Crystal, Symmetry, Case, observed, Theory, Volume [A^3/atom]
tetragonal CsNaLiF3, I4mm, -, -, PET-MAD-S 1.6 (machine-learned potential), 15
SrAg5Zn, I-4m2, -, -, PBEsol, 19
tetragonal IrSi2, I4/mcm, -, -, HSE06, 14
K3H2F, P-3m1, -, -, PBEsol, 21
tetragonal NbIr2, I41/amd, -, -, PBEsol, 16
tetragonal Al2SnSe, I-42d, ε_biax = +2% in the (110) plane, -, PBEsol, 27
hexagonal Ni2AgSn, P63/mmc, -, -, HSE06, 15
RbKS5, Cm, at 3 GPa, -, MACE-MPA-0 (machine-learned potential), 27
rhombohedral Ti7VC4, R3m, -, -, PBEsol, 13
RbNa2CuO2, I4mm, -, -, PBEsol, 17
MgCdZn4Se2Te4, C222, -, -, LDA, 27
monoclinic CsTlIn2I4, P2/m, [010] axis strained uniaxially by -1%, -, SevenNet-l3i5 (machine-learned potential), 48
trigonal BaCdO2, P3121, -, BaCdO2 (Pnma): volume = 16.86 Å³/atom (diffraction), PBEsol, 19
orthorhombic ordered In0.5Al0.5P0.5As0.5, Pmm2, -, -, PBEsol, 24
trigonal Al3NAs2, P3m1, -, -, PBEsol, 18
rhombohedral ordered Na0.5Cs0.5BaCl3, R3, -, -, PBEsol, 36